Calculated properties

DFT (PBEsol) gives a thin film exposing the (110) face of MgNi2Ga (roughly 8 Å in thickness, outermost Ga sites occupied by Sn) a computed Eg of 0.00 eV. DFT (PBEsol) gives a (100) slab of orthorhombic copper germanium sulphide (Cu2GeS3) in Imm2 (3.7 Å slab) a computed Eg of 0.73 eV. When bulk Cu2GeS3 (Cc) is measured, the band gap is 1.59 eV (exciton photoluminescence). WC predicts that the monoclinic Sc2NO(001) surface in C2/c (6.7 Å slab) has a computed Eg of 0.00 eV. DFT (r2SCAN) predicts that orthorhombic TaIr in Pmma has a computed Eg of 0.00 eV. HSE03 gives a 2D sheet of HfVS2Se2 a computed Eg of 0.00 eV. DFT (r2SCAN) predicts that tetragonal Sc3Rh2Sn in P4/mmm has a computed Eg of 0.00 eV. HSE06+D3 predicts that a 2D sheet of rhombohedral cadmium diiodide (CdI2) in R-3m (3-layer stack) has a computed Eg of 3.38 eV. In experiments on bulk CdI2 (phase not stated), the band gap is 3.5 eV. SCAN+rVV10 gives the rhombohedral CaHfN2(11-20) surface in R-3m (11.4 Å slab) a computed Eg of 0.96 eV. TM predicts that monoclinic Zr2SSe2Te in Cm has a computed Eg of 0.00 eV. hybrid DFT (HSE06) predicts that monoclinic In2Ga3P4As in Cm has a computed Eg of 1.60 eV. HISS predicts that orthorhombic HPN2 in P212121 has a computed Eg of 7.08 eV. hybrid DFT (HSE06) gives the monoclinic Ni2AuAgSn4(010) surface in C2/m (8.2 Å slab) a computed Eg of 0.00 eV. hybrid DFT (HSE06) gives the (010) surface of WNiAl in Cmmm (14.7 Å film) a computed Eg of 0.00 eV. DFT (r2SCAN) gives monoclinic Cs2In2As2O in C2/m a computed Eg of 1.36 eV. B1WC predicts that monoclinic Ga3Al2As4Sb in C2 has a computed Eg of 1.28 eV. DFT (r2SCAN) gives monoclinic LaGa3Al4O12 in Cm a computed Eg of 3.28 eV.